Within GFN1-xTB (tight binding), Al4P3As (space group Pm) is found to have a volume per atom of 21.4 Å³/atom.
PbHfO2S (space group P4/mmm) (at 3 GPa) was studied in DFT-LDA, where its volume per atom equals 16.2 Å³/atom.
Cs3RbClI3 (space group R-3m) (+1% biaxial strain in the (10-10) plane) was studied in MACE-MPA-0 (machine-learned potential), where its volume per atom equals 46.9 Å³/atom.
Within PET-OMat-S (machine-learned potential), Mn5FeGe2 (space group Amm2) is found to have a volume per atom of 12.2 Å³/atom.
GeBi2Sb2Te7 (space group P-3m1) (+3% [11-20] uniaxial strain) was studied in rev-vdW-DF2, where its volume per atom equals 32.7 Å³/atom.
Within TPSS, C40 VSi2 is found to have a volume per atom of 12.5 Å³/atom. Measurements on it find a volume of 12.82 Å³/atom (diffraction).
Within MACE-MPA-0 (machine-learned potential), MgZnO2 (space group P3m1) (17% unlike-species pairs, P3m1 ordering) is found to have a volume per atom of 12.3 Å³/atom.
Within vdW-DF-cx, PbHgTe2 (space group R-3m) (at 2 gigapascals) is found to have a volume per atom of 29.7 Å³/atom.
Within DFT (PBE), hexagonal ZnS ((0001) biaxial strain, ε = -1%) is found to have a volume per atom of 19.9 Å³/atom. When unstrained ZnS (P63mc) is measured, the volume is 19.81 Å³/atom (diffraction).
Within r2SCAN meta-GGA, Cu2ZnSnSe4 (space group Pmm2) is found to have a volume per atom of 23.2 Å³/atom. As measured, Cu2ZnSnSe4 (I-42m) has a volume of 22.93 Å³/atom (diffraction).
Within WC, ZrCu3O4 (space group P2/m) (at 1.5 gigapascals) is found to have a volume per atom of 12.2 Å³/atom.
CoCuSbP (space group P3m1) ((11-20) biaxial strain, ε = +1%) was studied in RPBE, where its volume per atom equals 16.6 Å³/atom.
Within SevenNet-l3i5+D3(BJ) (machine-learned potential), cubic CaSnO3 is found to have a volume per atom of 13.2 Å³/atom. Experimentally, it has a volume of 12.28 Å³/atom (diffraction).
Within DFT (PBEsol), Ba2RuSnO6 (space group Fm-3m) is found to have a volume per atom of 13.5 Å³/atom.
Ni3Al (space group Fm-3m) (at 6 gigapascals) was studied in EAM (force field), where its volume per atom equals 10.3 Å³/atom.
Sc4CuAgAl2 (space group P4/mmm) ((001) biaxial strain, ε = +2%) was studied in MACE-MPA-0 (machine-learned potential), where its volume per atom equals 19.7 Å³/atom.